* hexagonal SrAg₂Al (P6₃/mmc): r²SCAN plasma energy ħω_p 6.01 eV, rms Fermi velocity ⟨v_F²⟩^(1/2) 8.80 ×10⁵ m/s, figure of merit ρ_0λ 12.8 ×10⁻¹⁶ Ω m², ω_p,min 3.12 eV, largest principal plasma frequency 7.02 eV, resistivity–mean free path product along the best axis 9.76 ×10⁻¹⁶ Ω m²
* NbV4W3 (Pmmm): r²SCAN G 41.1 GPa, tensile modulus 116 GPa, Poisson ratio 0.42, density 12 g/cm³, inverse volume compressibility 234 GPa, Ranganathan–Ostoja-Starzewski anisotropy index 1.6
* tetragonal ScRh₄Al₃ (P4/mmm): r²SCAN plasma energy ħω_p 4.06 eV, rms Fermi velocity ⟨v_F²⟩^(1/2) 6.33 ×10⁵ m/s, figure of merit ρ_0λ 20.4 ×10⁻¹⁶ Ω m², ω_p,min 3.88 eV, largest principal plasma frequency 4.14 eV, resistivity–mean free path product along the best axis 18.8 ×10⁻¹⁶ Ω m²
* cubic PrFe₄P₁₂ (Im3̄): r²SCAN ΔH_f -0.54 eV/atom
* rhombohedral MgFeTi(PO₄)₃ (R3c): r2SCAN+U electron effective mass m_e* along the c direction 37 m0
* hexagonal Ca₂Pd₃Ag (P6₃/mmc): r²SCAN mean atoms-in-molecules (AIM) charge on Ca 1.37 e, mean atoms-in-molecules (AIM) charge on Pd -0.78 e, mean atoms-in-molecules (AIM) charge on Ag -0.39 e
* monoclinic Gd₄Te₃Se₄ (C2/m): r2SCAN+rVV10 effective electron mass m*_e (∥ [101̄]) 0.36 m0, effective electron mass m*_e (∥ [101]) 1.6 m0, m_e* along b 2.3 m0
* hexagonal KGaGe (P6̄m2): r2SCAN + spin-orbit coupling valence-band spin splitting 0.00 meV, spin-orbit-induced spin splitting in the conduction band 8 meV
* orthorhombic HfFeB₂ (Pnma): r²SCAN shortest B–B bond length 1.77 Å, minimum iron–boron bond distance d_min 2.11 Å, minimum hafnium–boron bond distance d_min 2.52 Å
* triclinic C₁₄H₁₇NO₂S₃ (P1̄): r2SCAN+rVV10 shifted to the HSE06 gap direct absorption onset at α = 1 μm⁻¹ 3.84 eV, calculated excess of the optical onset over the energy gap 0.06 eV, direct absorption onset at α = 10 μm⁻¹ 4.05 eV, direct absorption coefficient at 589 nm 0.00 per μm, ideal solar conversion efficiency of a 0.5 micron thick PV cell without phonon-assisted absorption 0.1 %
* orthorhombic ScPd₂ (Pnma): r²SCAN unscreened Drude ħω_p 3.76 eV, lowest principal unscreened plasma frequency 3.65 eV, lowest plasmon energy 9.84 eV, fraction of incident sunlight absorbed by an opaque specimen 47 %, daylight transmission at 10 nm thickness 28 %, width of the hyperbolic frequency range 0.00 eV
* hexagonal Sr₂Au₂BiSb (P6̄m2): r2SCAN+rVV10 average Bader volume per Sr atom 20.0 Å^3, average Bader volume per Au atom 30.6 Å^3, average Bader volume per Bi atom 35.5 Å^3, average Bader volume per Sb atom 34.5 Å^3
* TbPtGe2 (Immm): r²SCAN K_0 124 GPa
* trigonal TlAgPuCl₆ (P3̄1c): r2SCAN+rVV10 minimum plutonium–chlorine bond distance d_min 2.61 Å, minimum silver–chlorine bond distance d_min 2.72 Å, minimum thallium–chlorine bond distance d_min 3.11 Å
* MnNbVO6 (Cm): r2SCAN+U linear pressure coefficient of E_g -52.9 meV/GPa, calculated ∂E_g/∂(ln V) 5.45 eV, calculated derivative of the smallest direct gap with respect to ln V 4.28 eV, logarithmic derivative of the magnetic moment with respect to volume -0.09, inverse volume compressibility 103 GPa
* monoclinic C₄H₁₄I₆N₂Pb (P2₁/c): r2SCAN+rVV10 average volume per atom 17.4 Å3/atom; vs experiment: volume 17.88 Å³/atom (293 K, diffraction)
* monoclinic KPuBr₅ (C2/c): r2SCAN+U magnetization M 0.57 Bohr magnetons per atom
* monoclinic Ca₅SnSe₆ (C2/m): r2SCAN+rVV10 electron band mass 0.43 m0
* orthorhombic Y₂Zn₂Al (Immm): r²SCAN N_4d(E_F) of Y in states/(eV·Y atom) 1.37, N_3d(E_F) of Zn in states/(eV·Zn atom) 0.015, N_3p(E_F) of Al in states/(eV·Al atom) 0.36
* Heusler CeCu₂In: r²SCAN ΔH_f -0.29 eV/atom
* hexagonal FrNpSe₂ (P6₃/mmc): HSE06 calculated band-gap energy 1.53 eV
* orthorhombic C₄H₅N (Pnma): r2SCAN+rVV10 ΔH_f -0.03 eV/atom
* triclinic C₅H₁₇N₂NaO₁₁P₂ (P1̄): r2SCAN+rVV10 minimum sodium–oxygen bond distance d_min 2.36 Å
* orthorhombic ScSeBr (Pmmn): r2SCAN+rVV10 average Bader volume per Sc atom 10.5 Å^3, average Bader volume per Se atom 32.8 Å^3, average Bader volume per Br atom 36.7 Å^3